Compound & Space group & Case & Functional & Remark & Result & lab value \\
\hline
Li4Lu2HfPt9Be38 & P3m1 & - & r²SCAN & - & bulk modulus B 143 GPa & - \\
MgNiF$_{6}$ & R-3, #148 & - & r²SCAN & - & V/N 11 Å³ per atom & - \\
ScBr$_{3}$ & R-3c, #167 & - & GGA-PBEsol & - & bulk modulus B 23 GPa & - \\
Ca2B2O5 & P21/c & - & r²SCAN & - & V/N 12 Å³ per atom & volume 12.04 Å³/atom (diffraction) \\
Ba2CaPbHf4O12 & Pm & temperature: 300 & Boltzmann equation in PET-MAD, on a structure that the potential relaxed and DFT didn't & - & mean relative phonon linewidth at 300 K (BTE, machine-learning potential) 8.38 % & - \\
NaScIrH$_{6}$ & F-43m, #216 & - & r²SCAN & - & ΔH$_{f}$ -0.5 eV atom⁻¹ & - \\
LiPr$_{2}$FeO$_{6}$ & P2$_{1}$/c, #14 & gap: own, wavelength: 633, thickness: 200 & r²SCAN & 4f levels left out & calculated optical absorption edge minus bandgap 0.13 eV; calculated Kane energy E$_{P}$ of the lowest direct interband transition 0.04 eV; n at 633 nm 3.38; birefringence at a wavelength of 633 nm 0.592 & - \\
MnTe & F-43m & - & r²SCAN & - & calculated smallest direct gap 2.02 eV & MnTe (zincblende, F-43m): band gap 3.2 eV (film, metastable, MBE-grown) \\
Ba6HfTe4S6 & P-3 & (10-10) surface & r2SCAN+rVV10 & - & surface energy per unit area 0.4 J/m2 & - \\
(BF3)3(OF2)2 & C2 & - & the Bethe-Salpeter equation for an X-ray absorption spectrum (on r2SCAN's bands) & - & Bethe–Salpeter O 1s photoabsorption cross section at the lowest-energy peak 8.60 Mb & - \\
NaAuSn$_{2}$Cl$_{6}$(111) surface & Pa-3, #205 & - & r²SCAN & perhaps lowered by a distortion & surface energy per unit area 0.2 J/m2 & - \\
CaNi$_{2}$O$_{4}$ & Pnma, #62 & - & r2SCAN+U & - & V/N 10 Å³ per atom & - \\
Mg2NbO2F3 & Pmn21 & temperature: 300 & HSE06 & - & c-axis lattice thermal conductivity at 300 K from the Boltzmann transport equation with HSE06 10.00 W m-1 K-1 & - \\
ThPt$_{2}$CdBi$_{2}$ & I-42d, #122 & - & r2SCAN+rVV10 & - & V/N 25 Å³ per atom & - \\
Ag$_{3}$Sn$_{3}$Ge$_{2}$P$_{6}$ & I-43m, #217 & - & HSEsol & - & ΔH$_{f}$ 0.0 eV atom⁻¹ & - \\
Hf$_{2}$BeB & Amm2, #38 & - & GGA-PBEsol & - & V/N 14 Å³ per atom & - \\